First-principles data

compound, space group, system, method, result, experiment
CALGO, I4mm, -, PBE, density 5.87 g/cm³; energy above competing phases 28 meV/atom; cohesive energy 6.23 eV/atom, -
BiRh₄SrAs₂, P4/mmm, -, r²SCAN, bulk modulus 93 GPa, -
VCrSr₂O₆, Fm3̄m, -, r2SCAN+rVV10, volume 11.2 Å³ per atom, -
brucite magnesium hydroxide, -, without spin polarization, r2SCAN+rVV10, density 2.47 g/cm³; cohesive energy 4.35 eV/atom, "Mg(OH)2 (P-3m1): cohesive energy = 2007 kJ/mol (standard enthalpy of atomization); Mg(OH)2 (brucite, P-3m1): density = 2.37 g/cm³ (298 K)"
Be₃BN₃, P6₃/mmc, -, r²SCAN, net magnetic moment 0.00 μB per atom, -
Ta₂Hf₂Sr₂O₁₁, P2₁/c, -, HSE06, calculated band gap 5.15 eV, -
Mn₂LiTe₂I, Cmc2₁, -, a study of an altermagnet's splitting in HSE06 (with r2SCAN's k-mesh correction), mean altermagnetic splitting in HSE06 0.022 eV, -
MnCa₄Se₅, R3̄m, -, r2SCAN+rVV10, largest atomic moment 4.50 μB; magnetisation 0.00 T; lead of parallel spins over the best other order -2 meV per magnetic atom, -
K₈Ge₃V₁₃O₄₀, P1, -, r2SCAN+U, formation energy -2.35 eV per atom, -
MoTi₂B₆, P6/mmm, -, PBE, net magnetic moment 0.00 μB per atom, -
CaMg2Si2, P4/mmm, no spin, r²SCAN, calculated band gap 0.00 eV, -
Ni₅NbI₂, I4/mmm, -, r2SCAN+rVV10, density 7.68 g/cm³; energy above competing phases 181 meV/atom; cohesive energy 4.37 eV/atom; states at Fermi level 0.50 per eV per atom, -
Tl₃Ce, Pm3̄m, -, r²SCAN, largest atomic moment 1.05 μB; magnetisation 0.12 T; size of the spin polarisation at Fermi level 14 %, -
Nb2Re2Fe3, P6/mmm, -, r²SCAN, volume 14.2 Å³ per atom, -
FeK₃F₅, C2/c, -, r2SCAN+U, density 3.14 g/cm³, -
CrN, P63mc, -, PBE, bulk modulus 284 GPa, CrN (Pnma): bulk modulus = 243 GPa (zero-pressure modulus from compression)